Simulation summary

compound  space group  case  theory  remark  result  experiment
ilmenite-type CdSnO₃  -  under uniaxial strain of +1% in the [112̄0] direction  HSE  -  lattice constant a 5.459 Å; lattice constant c 15.03 Å; density 7.118 g/cm³; mean distance to the nearest neighbour 2.083 Å; shortest distance from Cd to its first shell of neighbours 2.223 Å; longest distance from Cd to its first shell of neighbours 2.496 Å  unstrained CdSnO3 (R-3): a = 5.453, c = 14.96 Å; unstrained CdSnO3 (perovskite type, Pnma): density 7.615 g/cm³ (X-ray cell volume)
PdGe  F4̄3m  -  PET-OMAD-S (machine-learned potential)  -  volume 21.3 Å³/atom  PdGe (Pnma): volume 15.75 Å³/atom (diffraction)
PtZr3S6Se2  R-3m  -1.6% uniaxial strain along [0001]  HSE  -  calculated smallest direct gap 1.081 eV; energy relative to the unstrained cell 1.416 meV/atom; uniaxial stress, positive in tension -1.147 GPa  -
CaMg2CdTe3Se  C2/m  -  GGA-PBEsol  -  calculated band gap 0.38 eV  -
Au₃Ni₄In₂  C2/m  -  SevenNet-l3i5 (machine-learned potential)  -  volume 15.4 Å³/atom  -
SrZn₇O₈  P3m1  -  HSE  doubtful: it includes the strain energy of another functional's geometry  formation energy -1.65 eV/atom  -
ScRhSnAl₄  P4/mmm  -  r²SCAN  -  elastic constant C33 197.6 GPa; elastic constant C44 40.77 GPa; Poisson's ratio (Hill average) 0.283; longitudinal speed of sound in a polycrystal 5.940 km/s; transverse speed of sound in a polycrystal 3.269 km/s; elastic Debye temperature 415.1 K  -
V₃Cr₅  P4/mmm  (110) in-plane biaxial strain of +2%, no out-of-plane cell relaxation  r²SCAN  -  density of states within about 0.2 eV of the Fermi level 0.625 states/eV per atom; mean in-plane stress, positive in tension 10.13 GPa  -
Al₆Te₂Se₃S  P3m1  (0001) in-plane biaxial strain of +2%, no out-of-plane cell relaxation  HSE06+D3  -  calculated band gap 1.82 eV  -
Cu₂ZnSiTe₂Se₂  Fmm2  at p = 8 GPa  GGA-PBEsol  -  volume 21.2 Å³/atom  -
In6GaN7  R3  -  PET-OMat-S (machine-learned potential)  -  volume 15.4 Å³/atom  -
LiTaO₃  Pnma  at p = 3 GPa  r²SCAN  -  volume 9.6 Å³/atom  LiTaO3 (R3c) at ambient pressure: volume 10.56 Å³/atom (diffraction)
LaNiCd  P6̄2m  lattice fixed to that of LaNiIn  vdW-DF2  -  density of states within about 0.2 eV of the Fermi level 0.835 states/eV per atom  -
Ni₂Ag₃  I4/mmm  -  GGA-PBEsol  without LO-TO splitting  highest zone-center phonon frequency 247 cm-1  -
WCu₃  Immm  -  HSE03  -  calculated band gap 0.00 eV  -
V₈MnAu₂Al  Pmmm  -  GGA-PBE  -  largest spin moment on one atom 2.730 μB  -
MoAgCl6  R-3  +2% uniaxial strain along [1-100]  GGA-PBEsol  -  volume 22.9 Å³/atom  -
ScTiNi₄Al₂  P6̄m2  -  HSE  -  formation energy -0.59 eV/atom  -
TiW₂Al₆  C222  at p = 9 GPa  SOGGA  -  calculated band gap 0.00 eV  -
Pb2TeSe  P4/mmm  on the lattice of Ba2TeSe  HSE  -  calculated band gap 0.00 eV  unstrained PbSe0.5Te0.5 (alloy, Fm-3m): band gap 0.3 eV (300 K, optical gap)
Cr₂Ru₃Rh₃Cd₄  Pmmm  -  MACE-MPA-0 (machine-learned potential)  without LO-TO splitting  highest zone-center phonon frequency 257 cm-1  -
TiFe₄Zn  F4̄3m  biaxially strained by -0.8% in the (110) plane  GGA-PBEsol  doubtful  net magnetic moment 0.93 μB/atom  -
Sr₂Ni₃Sb₄  P4̄m2  -  HSE  -  density of states within about 0.2 eV of the Fermi level 0.368 states/eV per atom  -
Na₃Sr₃Sb₂Bi  P6̄2m  -  GGA-PBEsol  -  formation energy -0.81 eV/atom  -
Ba₂CoNi₃P₈  P4̄m2  -  LDA  -  density of states within about 0.4 eV of the Fermi level 0.454 states/eV per atom  -
1T-NbSe₂  -  under uniaxial strain of +1.2% in the [11̄00] direction  GFN1-xTB (tight binding)  -  density of states within about 0.2 eV of the Fermi level 1.216 states/eV per atom; mean Fermi velocity 2.032 10⁵ m/s; energy relative to the unstrained cell 0.426 meV/atom; uniaxial stress, positive in tension 0.587 GPa  -
Ti₂MoPd  P4/mmm  -  revTPSS  -  density of states within about 0.2 eV of the Fermi level 0.699 states/eV per atom; mean Fermi velocity 3.283 10⁵ m/s  -
C₇H₈N₄Te  P2₁  -  rVV10  without LO-TO splitting  highest zone-center phonon frequency 3161 cm-1  -
C₄H₈N₃O₄P  P1  -  HSE06+BSE  -  binding energy of the lowest direct exciton 1.896 eV; energy of the lowest bright exciton 3.022 eV; refractive index at 589 nm with excitons 1.808  -
CoCu₃Al₄  P4/mmm  -  MACE-MPA-0 (machine-learned potential)  -  formation energy -0.30 eV/atom  -
PtTaF₆  Fm3̄m  -  MACE-MPA-0 (machine-learned potential)  -  lowest optical phonon at the zone centre (negative if imaginary) -60.95 cm⁻¹  -
Co4NiCu  P3m1  -  SCAN  -  formation energy 0.03 eV/atom  -